Computed values

r2SCAN meta-GGA gives a cubic Hf2FeCu(110) slab (Fm-3m, no. 225) (4.5 Å slab) a net magnetic moment μ of 0.05 μB per atom.
HSE06 hybrid DFT gives In8GaSi (P1) a computed energy gap of 0.00 eV.
HSE06 hybrid DFT predicts that triclinic InNH5OF4 (P-1, no. 2) has a computed largest Eg near the Fermi energy of 7.097 eV and a computed electronic gap between occupied and empty levels of 7.097 eV.
DFT (PBEsol) predicts that a monoclinic Na2ThAg2Se4(001) slab (C2/m, no. 12) (20.8 Å slab) has a valence band maximum below the vacuum level of 3.77 eV.
DFT (PBEsol) gives a film, in (0001) orientation, of AuCu2Sn4 (approximately 9 Å thick, indexed in the unit cell of the ordered structure) a lattice parameter a of 4.350 angstrom, an avg. NN distance rNN of 2.678 angstrom and a distance between the outermost atomic planes of 7.166 angstrom.
DFT-LDA predicts that cubic LiRhGa2 (Fm-3m, no. 225) has a near-Fermi-level density of states (DOS, window half-width ≈ 0.4 eV) of 0.374 states/eV per atom.
r2SCAN meta-GGA predicts that a W dopant on a Ti site (WTi) in pyrochlore lutetium titanate (Fd-3m, no. 227) (on 1 of 8 sublattice sites) (remark: doubtful: the moment doesn't fit the electron count, so bands are partly filled on this k-mesh) has a total spin moment ms of the cell of 1.892 μB and a maximum local spin moment of 0.829 μB.
rVV10 predicts that a 2D slab of triclinic Te2As2S (P-1, no. 2) (N = 2 layers) has a cleaving energy of 0.40 J/m².
DFT (PBEsol) gives the (11-20) surface of RuCoPbO6 (P312) (10.1 Å film) a computed energy gap of 0.00 eV.
SCAN+rVV10 gives La3NTeSe (P21/m) (remark: doubtful: it includes the strain energy of another functional's geometry) a formation energy of -1.84 eV/atom.
SevenNet-0 (machine-learned potential) predicts that a tetragonal Sc2ZrPd(110) slab (P4/mmm, no. 123) (7.0 Å slab) has a surface energy of 1.04 J/m².
Measurements on K2TeBr6 (P21/c) find an optical gap of 2.17 eV (optical). GW (G₀W₀@PBE) gives monoclinic potassium hexabromotellurate (K2TeBr6) (P2_1/c, no. 14) a computed largest Eg near the Fermi energy of 3.884 eV and a computed electronic gap between occupied and empty levels of 3.884 eV.
HSE06 hybrid DFT gives cubic Sc2CrH6 (Fm-3m, no. 225) a formation energy of -0.51 eV/atom.
DFT-LDA gives a neutral Ir vacancy in IrCuO4 (I41md) (24-atom cell, from the pure elements) (remark: doubtful: it includes the strain energy of another functional's geometry) an E_form of 7.93 eV.
DFT (PBEsol) gives an Ag dopant on a Pt site (AgPt) in tetragonal Y4PtIn3 (P4/mmm, no. 123) (on 1 of 4 sublattice sites) a near-Fermi-level density of states (DOS, window half-width ≈ 0.4 eV) of 0.631 states/eV per atom.
HSE03 predicts that a tetragonal Sc2Ge(101) slab (P4/nmm, no. 129) (10.6 Å slab) has a work function of 2.50 eV.
r²SCAN+SOC gives a Ti dopant on a Si site (TiSi) in fluorite-type cobalt disilicide (on 1 of 16 sublattice sites) a near-Fermi-level density of states (DOS, window half-width ≈ 0.4 eV) of 0.386 states/eV per atom.
PET-OMAD-S (machine-learned potential) gives orthorhombic Cu4SiGe (Imma, no. 74) a maximum zone-centre vibrational frequency of the computational cell of 323.1 1/cm and an alloy formation enthalpy from the P4/nmm parent compounds Cu2Ge and Cu2Si of 5.512 meV per atom.
r2SCAN meta-GGA predicts that a neutral vacancy on the In sublattice (VIn) (site 4 of 7) in monoclinic In7GaP7As (Pm, no. 6) (32 atoms per supercell, pure elements as reference) has an E_form of 4.06 eV.
EAM (force field) predicts that tetragonal Mg4Zr5 (I4/mmm, no. 139) has a G_VRH of 33.50 GPa, an aggregate Young's modulus Y (VRH) of 90.66 GPa, a c11 of 159.6 GPa, a c12 of 55.07 GPa, a c13 of 94.10 GPa and a c33 of 120.9 GPa.
DFT (PBEsol) gives triclinic Ba2LaRuO6 (P-1, no. 2) (remark: not the ground state) a lattice parameter a of 5.962 angstrom, a length of lattice vector b of 5.969 angstrom and a cell length c of 6.013 angstrom.
r²SCAN+rVV10 predicts that a tetragonal V8Co(110) slab (I4/mmm, no. 139) (18.5 Å slab) has a work function of 5.02 eV.
r2SCAN meta-GGA predicts that a neutral Ti-on-Pt antisite in Ti2PtNiAl2 (P-6m2) (36-atom cell) has an average outward movement of the atoms coordinating the defect site of 0.029 angstrom and a maximum change in position of a host atom of 0.160 angstrom.
DFT (PBEsol) gives a Cu dopant on a Fe site (CuFe) in tetragonal FeAl2 (P4/mmm, no. 123) (on 1 of 8 sublattice sites) a near-Fermi-level density of states (DOS, window half-width ≈ 0.4 eV) of 0.543 states/eV per atom, a spin polarization P close to the Fermi level of -16.85 %, a total spin moment ms of the cell of 3.162 μB and a maximum local spin moment of 1.099 μB.
DFT (PBEsol) predicts that a Ga dopant on a Si site (Ga_{Si}) in monoclinic V4SiSb2 (C2/c, no. 15) (on 1 of 4 sublattice sites) has a near-Fermi-level density of states (DOS, window half-width ≈ 0.4 eV) of 0.830 states/eV per atom.
DFT (PBEsol) predicts that orthorhombic Au4InSn2 (Pbam, no. 55) (remark: doubtful) has a near-Fermi-level density of states (DOS, window half-width ≈ 0.4 eV) of 0.321 states/eV per atom.
DFT (PBEsol) gives the (010) surface of Ca2CrNbO6 (P21/c) (8.2 Å film) (remark: not the ground state) a net magnetic moment μ of 0.30 μB per atom.
HSE06 hybrid DFT gives a monoclinic Sc3Ag2Ga4(010) slab (C2/m, no. 12) (8.8 Å slab) (remark: doubtful: it includes the strain energy of another functional's geometry) a surface energy of 1.26 J/m².
HSE06 hybrid DFT predicts that a neutral vacancy on the F sublattice (VF) in rhombohedral BaO2F (R3m, no. 160) (32-site supercell) (remark: doubtful: the cells may be in different spin or electronic states, so their differences needn't come from the stated change) has a near-Fermi-level density of states (DOS, window half-width ≈ 0.4 eV) of 0.403 states/eV per atom.
DFT (PBEsol) gives a B2 neptunium monotelluride(110) slab (15.7 Å slab) a net magnetic moment μ of 2.42 μB per atom.
optB88-vdW predicts that Y2PtSi3 (P6/mmm) has a near-Fermi-level density of states (DOS, window half-width ≈ 0.4 eV) of 0.327 states/eV per atom.
vdW-DF3-opt1 gives Ti6AlSn (P-3m1) a near-Fermi-level density of states (DOS, window half-width ≈ 0.4 eV) of 1.126 states/eV per atom.